Simulation summary

GGA-PBEsol gives Rb2GeSe2O8 (space group R-3m, No. 166) a bulk modulus K of 44 GPa.
GGA-PBEsol predicts that CdGa2SnAs4 (space group I-42m) has a ΔHf of -0.18 eV per atom.
LDA gives ordered Mg0.5Cd0.5SnTe2 (space group P2/m, No. 10) (remark: doubtful: it includes the strain energy of another functional's geometry) a ΔHf of -0.39 eV per atom.
SevenNet-l3i5 (machine-learned potential) predicts that ordered Sn0.5625Si0.4375 (space group P3m1, No. 156) (remark: without LO-TO splitting) has a top zone-centre optical mode of 395 1/cm.
vdW-DF3-opt1 predicts that Zr2CoRuSi2 (space group C2/m, No. 12) has a D(E) averaged from about 0.2 eV below to about 0.2 eV above EF of 0.574 states/eV per atom.
PET-MAD-S 1.6 (machine-learned potential) predicts that ordered Sn0.25Ge0.75S0.25Te0.25Se0.5 (space group Amm2, No. 38) has a maximum phonon frequency at Γ (simulation cell) of 232.9 1/cm.
PBEsol+U gives Ag2MnSeO6 (space group R3) (spins up-up-down) a maximum local spin moment of 2.605 Bohr magnetons and an energy relative to the solution from a ferromagnetic initial guess of 1.274 meV per Mn atom.
r²SCAN gives HfCo4Ge3 (space group I4/mmm, No. 139) (remark: doubtful: it relaxed to a cell whose proportions differ from the given one's by over 8%) a second-order elastic constant C13 of 143.9 GPa, a second-order elastic constant C33 of 246.3 GPa, a second-order elastic constant C44 of 5.18 GPa, a maximum local spin moment of 1.090 Bohr magnetons, a Poisson's ratio (Voigt–Reuss–Hill average) of 0.436 and a polycrystalline P-wave velocity of 4.539 km s⁻¹.
GGA-PBEsol predicts that Mo6Co7 mu phase (+2.4% uniaxial strain parallel to [0001]) has a V/N of 12.4 Å³ per atom. Experimentally, unstrained Mo6Co7 (R-3m) has a volume of 12.90 Å³/atom (diffraction).
GFN1-xTB (tight binding) predicts that Ti (titanium) (space group P6/mmm, No. 191) (+1.2% shear deformation between [11-20] and [1-100]) has a strain energy of 0.450 meV per atom and a tangential stress of 0.646 GPa.
GGA-PBEsol gives Lu6PdIn2 (space group P-62m) a D(E) averaged from about 0.2 eV below to about 0.2 eV above EF of 1.257 states/eV per atom.
r²SCAN predicts that Ti4MoSi3 (space group Cmmm) (at 4 GPa) has an a-axis length of 5.599 Å, a unit-cell parameter b of 11.54 Å, a c lattice constant of 3.569 Å, a ρ of 5.351 g/cm^3, a mean nearest-neighbour distance of 2.649 Å and a shortest Si nearest-neighbour distance of 2.629 Å.
GGA-PBEsol gives MgHCl (space group P6_3/mmc, No. 194) ((11-20) in-plane biaxial strain of +1.5%) an orientationally averaged effective hole mass (harmonic average) of 0.781 m_0, a strain energy of 1.050 meV per atom and a mean in-plane stress σ∥ (positive = tensile) of 0.751 GPa.
LC-ωPBE gives ordered Ba0.5Ca0.5SnO3 (space group R32, No. 155) a theoretical Eg^dir of 8.948 eV.
HSE06+D3(BJ) predicts that S (sulphur) (space group P-1, No. 2) (under an applied pressure of 1 GPa) has a theoretical Eg^dir of 3.093 eV and a median photon energy hν for optical transitions of 6.556 eV.
GGA-PBEsol predicts that CaTa2O6 (calcium metatantalate) (space group P4/mmm, No. 123) has a V/N of 13.4 Å³ per atom. When CaTa2O6 (Pnma) is measured, the volume is 12.41 Å³/atom (diffraction).
HSE predicts that ordered KInAs0.75P0.25 (space group P1, No. 1) has a theoretical Eg^dir of 1.182 eV and an orientationally averaged effective hole mass (harmonic average) of 0.731 m_0.
TM gives MgCo4Ga3 (space group P4/mmm, No. 123) a D(E) averaged from about 0.2 eV below to about 0.2 eV above EF of 0.309 states/eV per atom.
r2SCAN+SOC gives ordered Hf0.5Ti2.5C2 (space group P3m1, No. 156) a D(E) averaged from about 0.2 eV below to about 0.2 eV above EF of 0.295 states/eV per atom.
GGA-PBEsol predicts that SnCdSSe (space group P2/m, No. 10) (-2.4% biaxial (001) strain at constant perpendicular cell length) has a reflectance (589 nm) of 42.49 %, a 589 nm refractive index of 3.640, a 193 nm refractive index of 1.033 and an Im(ñ) at 193 nm of 1.951.
SevenNet-0 (machine-learned potential) predicts that EuGaPb (space group P6_3/mmc, No. 194) has a lowest optical-branch frequency at the BZ center (negative for an imaginary mode) of 24.04 1/cm.
r²SCAN predicts that ScPd2Ni (space group P4/mmm) (spins alternating (100) planes) has a net spin moment of 0.00 μB per atom.
BEEF-vdW gives Mn2Ga3 (space group P-3m1, No. 164) (spins antiparallel between neighbouring (11-20) planes) (remark: doubtful: it includes the strain energy of another functional's geometry) an energy relative to the FM-initialized state of 95.30 meV per Mn atom.
r²SCAN predicts that ordered LiMg0.5Cd0.5Bi (space group P-4m2, No. 115) (remark: doubtful: the gap is so narrow that the bands may be inverted) has an electron effective mass of 0.02 m_0.
r²SCAN predicts that Y5ScNi2Zn4 (space group C2/m, No. 12) ((001) in-plane biaxial strain of +2%) has an a-axis length of 10.12 Å, a unit-cell parameter b of 7.071 Å, a c lattice constant of 7.563 Å, a ρ of 5.656 g/cm^3, a mean nearest-neighbour distance of 2.902 Å and a shortest Sc nearest-neighbour distance of 2.957 Å.
PET-OMAD-S+D3(BJ) (machine-learned potential) gives NbSCl2 (space group C2) a lowest optical-branch frequency at the BZ center (negative for an imaginary mode) of 100.8 1/cm.
r²SCAN gives LiRuSi2O6 (space group R3, No. 146) a ΔHf of -2.11 eV per atom.
GGA-PBEsol predicts that MoCrPt6 (space group P4/mmm) (+3% biaxial strain in the (100) plane) has a net spin moment of 0.52 μB per atom.
BEEF-vdW gives Hf3C2Sb (space group P63/mmc) (-1.5% biaxial strain in the (0001) plane) a theoretical bandgap energy of 0.00 eV.
GGA-PBEsol predicts that MnCo2B4 (space group Immm, No. 71) has a bulk modulus K of 310 GPa.
HSE predicts that Li10SiP2Se12 (space group P42mc) (-0.5% uniaxial strain along [100]) has an electron effective mass of 0.46 m_0.
HSE12s gives IrRh3 (space group Pm-3m, No. 221) a theoretical bandgap energy of 0.00 eV.